Calculated properties

* Sc2SbO (space group Pmmn): anisotropic Eliashberg theory in PBEsol (remark: relaxed again into space group P4/nmm) superconducting transition temperature from anisotropic Eliashberg theory 0.1 K
* tetragonal Al5Cu (space group P4/mmm, no. 123): anisotropic Eliashberg theory in PBEsol superconducting transition temperature from anisotropic Eliashberg theory 0.6 K
* orthorhombic In3ZnZr2 (space group Cmmm, no. 65): anisotropic Eliashberg theory in PBEsol superconducting transition temperature from anisotropic Eliashberg theory 0.0 K
* rhombohedral Nb3ZrC4 (space group R-3m, no. 166): anisotropic Eliashberg theory in PBEsol superconducting transition temperature from anisotropic Eliashberg theory 9.6 K
* rhombohedral Ti2CH (space group R-3m, no. 166): anisotropic Eliashberg theory in PBEsol superconducting transition temperature from anisotropic Eliashberg theory 2.4 K
* hexagonal AlPtPr (space group P-62m, no. 189): anisotropic Eliashberg theory in PBEsol superconducting transition temperature from anisotropic Eliashberg theory 0.8 K
* rhombohedral V3N2 (space group R-3c, no. 167): anisotropic Eliashberg theory in PBEsol superconducting transition temperature from anisotropic Eliashberg theory 5.5 K
* D019 AlTi3: anisotropic Eliashberg theory in PBEsol superconducting transition temperature from anisotropic Eliashberg theory 0.0 K
* hexagonal Ti5Ge3 (space group P63/mcm, no. 193): anisotropic Eliashberg theory in PBEsol superconducting transition temperature from anisotropic Eliashberg theory 0.0 K
* cubic Pt7Sb (space group Fm-3m, no. 225): anisotropic Eliashberg theory in PBEsol superconducting transition temperature from anisotropic Eliashberg theory 1.0 K
* β-SrSi2: anisotropic Eliashberg theory in PBEsol superconducting transition temperature from anisotropic Eliashberg theory 0.2 K; vs experiment: superconducting temperature 3.1 K
* Ti2InC (space group P63/mmc): anisotropic Eliashberg theory in PBEsol superconducting transition temperature from anisotropic Eliashberg theory 0.0 K; vs experiment: superconducting temperature 3.1 K
* Na3BaGe3 (space group P63/m): anisotropic Eliashberg theory in PBEsol superconducting transition temperature from anisotropic Eliashberg theory 0.0 K
* BaSn3 (space group P63/mmc): anisotropic Eliashberg theory in PBEsol superconducting transition temperature from anisotropic Eliashberg theory 1.5 K
* tetragonal Ga2Mg4Ca (space group P42/mnm, no. 136): anisotropic Eliashberg theory in PBEsol superconducting transition temperature from anisotropic Eliashberg theory 3.0 K
* tetragonal GaIn2 (space group I4/mcm, no. 140): anisotropic Eliashberg theory in PBEsol superconducting transition temperature from anisotropic Eliashberg theory 4.2 K